scandium chromium boride (Sc4CrB3) (P63/mmc) by PBE → net magnetic moment μ 0.0 μ_B/atom
CrMnPGe (Cm) by LAK (remark: doubtful) → net magnetic moment μ 0.0 μ_B/atom
manganese cobalt nickel arsenide (Mn2CoNiAs2) (R3m), under 6 GPa by PBE → net magnetic moment μ 1.2 μ_B/atom
CoCuAl intermetallic (Imma) by PBEsol → net magnetic moment μ 0.3 μ_B/atom
Co (cobalt metal) (Fm-3m), under uniaxial strain of -0.5% in the [110] direction by optB88-vdW → net magnetic moment μ 1.6 μ_B/atom [observed: unstrained Co (fcc, Fm-3m): saturation moment per atom = 1.7 μB (approximate value)]
lithium manganese cobalt oxide (Li4MnCo3O8) (R-3m) by r²SCAN → net magnetic moment μ 0.9 μ_B/atom
copper chromium tungsten sulfide (CuCrWS4) (P2/m) by PBEsol → net magnetic moment μ 0.2 μ_B/atom
FePt2Ni9 intermetallic (P4/mmm), under uniaxial strain of +2% in the [001] direction by PBE → net magnetic moment μ 0.8 μ_B/atom
MnSe (manganese monoselenide) (P63/mmc) by MS2 (remark: not the ground state) → net magnetic moment μ 2.5 μ_B/atom
Mn2TeSe (R-3m), under +4.5% shear between [11-20] and [0001] by PBEsol → net magnetic moment μ 0.0 μ_B/atom
cubic europium(II) titanate, biaxial ε∥ = +0.5%, (001) plane by PBEsol → net magnetic moment μ 1.4 μ_B/atom [observed: unstrained EuTiO3 (perovskite, slightly tetragonal at low temperature, I4/mcm): saturation moment per atom = 1.346 μB (powder, SQUID magnetometry)]
CoAl (P-6m2) by PBE → net magnetic moment μ 0.3 μ_B/atom
RuCoSnAl intermetallic (P4mm), biaxial ε∥ = +1%, (001) plane by PBE → net magnetic moment μ 0.1 μ_B/atom
CuTi intermetallic (Pm-3m), at the lattice parameters of CuZr by PBEsol → net magnetic moment μ 0.5 μ_B/atom
magnesium iron oxide (MgFeO2) (R-3m), +1.6% equibiaxial strain in (0001), other strain components zero by PBE → net magnetic moment μ 1.0 μ_B/atom
MoIn4 intermetallic (Immm), under 2 GPa by PBEsol → net magnetic moment μ 0.2 μ_B/atom
rubidium cobalt iron fluoride (RbCoFeF6) (C2/m) by PBE+U → net magnetic moment μ 0.3 μ_B/atom
TiNbO4 (I-4m2) by rSCAN → net magnetic moment μ 0.1 μ_B/atom
Mn3Ru3Sn2 intermetallic (P4mm) by r²SCAN → net magnetic moment μ 1.4 μ_B/atom
TiMoCo2 intermetallic (Fm-3m) by PBE → net magnetic moment μ 0.9 μ_B/atom
BaMnO3 (barium manganese trioxide) (R3m), +4.5% equibiaxial strain in (0001), other strain components zero by optB88-vdW → net magnetic moment μ 0.2 μ_B/atom
Co2NiCu2Al5 (P4mm), +1.5% biaxial strain in the (001) plane by LDA → net magnetic moment μ 0.0 μ_B/atom
VCuCl2F (C2/m), under 6 GPa by BLYP → net magnetic moment μ 0.0 μ_B/atom
MnZrO3 (R-3), -1.6% uniaxial strain along [1-100] by PBEsol → net magnetic moment μ 0.0 μ_B/atom
FeCo3 intermetallic (Pmmm), under uniaxial strain of +1% in the [010] direction by PBEsol → net magnetic moment μ 1.8 μ_B/atom
CdCeRu2O6 (R32), at 2 GPa by PBEsol → net magnetic moment μ 0.2 μ_B/atom
CaMnBO4 (Ccc2) by r²SCAN → net magnetic moment μ 0.6 μ_B/atom
CuFeV2O7 (C2), +1.6% biaxial strain in the (010) plane by PBEsol → net magnetic moment μ 0.5 μ_B/atom
MnCoNi (P3m1) by PBE → net magnetic moment μ 1.3 μ_B/atom
SrRuO3 (monostrontium ruthenate) (I4/mcm) by PBEsol → net magnetic moment μ 0.3 μ_B/atom [observed: SrRuO3 (GdFeO3-type orthorhombic perovskite, Pnma): saturation moment per atom = 0.32 μB (approximate)]
VO2 (vanadium(IV) oxide) (I4/m), under 5 GPa by PBE → net magnetic moment μ 0.3 μ_B/atom
potassium copper iron hydride (K2CuFeH6) (P4/mmm) by r²SCAN → net magnetic moment μ 0.2 μ_B/atom